Computed values

Within HSE06, triclinic NiV2Te2O10 [#2] is found to have a calculated minimum vertical gap between the valence and conduction bands of 3.23 eV and a calculated band gap in the presence of spin-orbit coupling of 2.99 eV. tetragonal CdBeGe2N4 [#82] was studied in HSE06, where its calculated minimum vertical gap between the valence and conduction bands equals 2.99 eV. Within HSE06, Y2O2(CN2) [P-3m1] is found to have a calculated minimum vertical gap between the valence and conduction bands of 5.21 eV. Sr2GaTaO6 [I4/m] was studied in r2SCANh, where its calculated minimum vertical gap between the valence and conduction bands equals 5.50 eV, its calculated band gap in the presence of spin-orbit coupling equals 5.39 eV, its density equals 7.12 g/cm^3 and its energy relative to competing phases equals -37 meV atom⁻¹. Within HSE06, monoclinic Ba2LaAg5S6 [#12] is found to have a calculated minimum vertical gap between the valence and conduction bands of 2.43 eV. cubic Mg3HgS4 [#215] was studied in HSE06, where its calculated minimum vertical gap between the valence and conduction bands equals 3.02 eV. rock-salt PrN [#225] was studied in r2SCAN+rVV10 (remark: 4f levels left out), where its calculated minimum vertical gap between the valence and conduction bands equals 0.10 eV. In experiments on it, the smallest direct gap is 1.03 eV (optical absorption edge). Within HSE06, X2-Y2SiO5 is found to have a calculated minimum vertical gap between the valence and conduction bands of 6.48 eV, a calculated band gap in the presence of spin-orbit coupling of 6.48 eV, a density of 4.41 g/cm^3 and an energy relative to competing phases of -34 meV atom⁻¹. Experimentally, it has an optical gap of 6.69 eV (8 K) and a density of 4.44 g/cm³ (single crystal, X-ray density, X-ray diffraction). Within r²SCAN, Cr2TeO6 [P42/mnm] is found to have a calculated minimum vertical gap between the valence and conduction bands of 1.73 eV. Within HSE06, orthorhombic perovskite SmScO3 (remark: 4f levels left out) is found to have a calculated minimum vertical gap between the valence and conduction bands of 6.23 eV and a calculated band gap in the presence of spin-orbit coupling of 6.21 eV. Experimentally, SmScO3 (Pnma) has a band gap of 5.55 eV (film, ellipsometry). Mg4TeSe3 [Pmn21] was studied in HSE06, where its calculated minimum vertical gap between the valence and conduction bands equals 3.44 eV. Within HSE06, Y4Al2O9 [P21/c] is found to have a calculated minimum vertical gap between the valence and conduction bands of 6.08 eV and a calculated band gap in the presence of spin-orbit coupling of 6.03 eV.